First-principles data

- Sr2PbTiO6 in I4/m: DFT-PBE theoretical E_g^dir 1.824 eV
- trigonal GaInN₂ in P3m1, +3% biaxial strain in the (0001) plane: DFT-PBEsol theoretical E_g^dir 0.226 eV; vs measured: In0.5Ga0.5N (alloy, wurtzite, P63mc): band gap = 1.75 eV (film, 295 K, optical absorption)